First-principles data

## ScCu<sub>2</sub>GaO<sub>4</sub> in P-3m1, mercury substituting for gallium (Hg<sub>Ga</sub>), 1 out of 4
DFT (LDA) results
remark: doubtful: it includes the strain energy of another functional's geometry
substitution energy: 4.8 eV

## Be<sub>3</sub>ZnSTe<sub>3</sub> in R3m
RPBE results
remark: doubtful
elastic constant C44: 31.41 GPa

## Ag, (111) film, about 9 Å thick, with Pd for the outermost Ag
DFT-PBE results
work function: 5.0 eV

## RuCuAl4 in R-3m, (11-20) surface, 6.1 Å film
DFT-PBE results
work function: 4.1 eV

## In2Ga2PSb3 in R3m, S substituting for Sb (next to 4 Ga), 16.7% S
vdW-DF-cx results
density of states within about 0.4 eV of the Fermi level: 0.125 states/eV per atom

## SrPdCdGa<sub>2</sub> in Cmme, gold substituting for cadmium (Au<sub>Cd</sub>), 1 out of 6
PET-OMAD-S (machine-learned potential) results
substitution energy: -0.4 eV

## zinc-blende CdS in F-43m
DFT-PBE results
energy of formation: -0.7 eV/atom
experiment: formation enthalpy = -148 kJ/mol (give or take 0.022, at 298 K, by oxide melt solution calorimetry)

## Ga<sub>3</sub>Al<sub>2</sub>P<sub>4</sub>As (11-20) in R3m, 7.9 Å thick film
r2SCAN+D3(BJ)-ATM results
remark: doubtful: it includes the strain energy of another functional's geometry
surface energy: 1.0 J/m2

## B1 YN (0 0 1), 14.6 Å thick film
LAK results
ionization energy: 3.5 eV

## chalcopyrite MgSnAs<sub>2</sub> (1 1 0) in I-42d, 4.3 Å thick film
DFT-PBE results
mean distance to the nearest neighbour: 2.560 Å
distance between the film's outermost nuclei: 3.024 Å
shortest distance between two atoms: 2.538 Å

## KCu<sub>4</sub>Se<sub>3</sub> in P4/mmm, hafnium substituting for potassium (Hf<sub>K</sub>), 1 out of 4
AM05 results
density of states within about 0.4 eV of the Fermi level: 0.255 states/eV per atom

## ZrTiNbN<sub>3</sub> (11-20) in P3m1, 6.2 Å thick film
DFT-PBEsol results
work function: 3.1 eV

## wurtzite GaAs (10-10) in P6<sub>3</sub>mc, 3.5 Å thick film
HSE06@PBE results
ionization energy: 5.7 eV
experiment: GaAs (F-43m): ionisation energy = 5.5 eV (sum of gap and electron affinity)

## Ba<sub>2</sub>ZrPbO<sub>6</sub> in I4/m, nitrogen substituting for oxygen (N<sub>O</sub>) (4-fold site), 16.7% N-doped
rev-vdW-DF2 results
net spin moment of the cell: 1 μB
largest spin moment on one atom: 0.547 μB

## Ir<sub>2</sub>Al<sub>9</sub> (0 0 1) in P2<sub>1</sub>/c, 4.4 Å thick film
RPBE results
calculated band gap: 0.0 eV

## rock-salt LiCl in Fm-3m
PET-MAD-S 1.6 (machine-learned potential) results
shear modulus (Hill average): 22.96 GPa
Young's modulus (Hill average): 56.57 GPa
elastic constant C11: 61.71 GPa
elastic constant C12: 21.91 GPa
elastic constant C44: 25.26 GPa
Poisson's ratio (Hill average): 0.232
experiment: shear modulus = 20.04 GPa (rock salt, 300 K, Hill average of measured single-crystal constants, ultrasonic pulse), Young's modulus = 47.97 GPa (NaCl structure, polycrystal, 298 K, Voigt-Reuss-Hill average of single-crystal constants, from single-crystal elastic constants), C11 = 49.27 GPa (single crystal, 295 K), C12 = 23.1 GPa (single crystal, 300 K), C44 = 24.6 GPa (single crystal, 300 K), Poisson's ratio = 0.245 (298 K)

## Al<sub>2</sub>GaPAs<sub>2</sub> (1 0 0) in Imm2, 9.9 Å thick film
HSE06@PBE results
ionization energy: 5.7 eV

## ZrCuSi<sub>2</sub> (1 0 0) in P4/nmm, 5.5 Å thick film
DFT-PBEsol results
work function: 4.3 eV

## GeSiO<sub>4</sub> in P2<sub>1</sub>/c
DFT-PBEsol results
lattice constant a: 5.119 Å
lattice constant b: 4.318 Å
lattice constant c: 5.118 Å
β of the conventional cell: 113.9 °

## ZrWN2 in P-6, Bi substituting for Zr (3-fold site), 11.1% Bi
r2SCAN+rVV10 results
density of states within about 0.4 eV of the Fermi level: 0.152 states/eV per atom

## WNi in P4/mmm, (110) surface, 3.7 Å film
DFT (LDA) results
remark: doubtful: it includes the strain energy of another functional's geometry
surface energy: 3.0 J/m2

## KNdTe2 in R-3m
r2SCAN+D4 results
remark: doubtful: it includes the strain energy of another functional's geometry
energy of formation: -1.7 eV/atom

## Si<sub>2</sub>SnGe (1 1 0) in P4/mmm, 5.4 Å thick film
DFT-PBE results
remark: doubtful
density of states within about 0.2 eV of the Fermi level: 0.373 states/eV per atom

## NaCl-type GdN
DFT-PBEsol results
lattice constant a: 4.924 Å
density: 9.528 g/cm³
mean distance to the nearest neighbour: 2.462 Å
shortest distance between two atoms: 2.462 Å
experiment: a = 4.999 Å, density = 9.1 g/cm³ (NaCl type)

## InAlPAs (11-20) in R3m, 6.1 Å thick film
DFT (LDA) results
calculated band gap: 0.5 eV

## ScBiO<sub>2</sub>S in P-6m2, neutral scandium-site vacancy (V<sub>Sc</sub>), supercell size: 30 atoms, reference: pure elements
DFT (r2SCAN) results
defect formation energy: 10.4 eV

## InGaSe<sub>2</sub> in P-3m1, (0001) biaxial strain, ε<sub>∥</sub> = -1.2%
PBE+D3(BJ) results
lattice constant a: 3.847 Å
lattice constant c: 16.63 Å

## ScAlO<sub>3</sub> in R3c
MACE-MPA-0 (machine-learned potential) results
lowest optical phonon at the zone centre (negative if imaginary): 224.8 cm⁻¹

## LaYO<sub>3</sub> in P2/m
DFT (r2SCAN) results
lattice constant a: 6.002 Å
lattice constant b: 3.815 Å
lattice constant c: 6.566 Å

## rhombohedral GeSe
DFT (LDA) results
remark: doubtful: it includes the strain energy of another functional's geometry
energy of formation: -0.3 eV/atom
experiment: GeSe (Pnma): formation enthalpy = -50.3 kJ/mol (298.15 K)

## Na<sub>6</sub>SbBi in P-6m2
PBE+D3 results
remark: doubtful: so small a gap may close between the k-points
calculated band gap: 0.0 eV

## Hg<sub>3</sub>S<sub>2</sub>Se in Cm
PET-MAD-S 1.6 (machine-learned potential) results
volume: 27 Å³/atom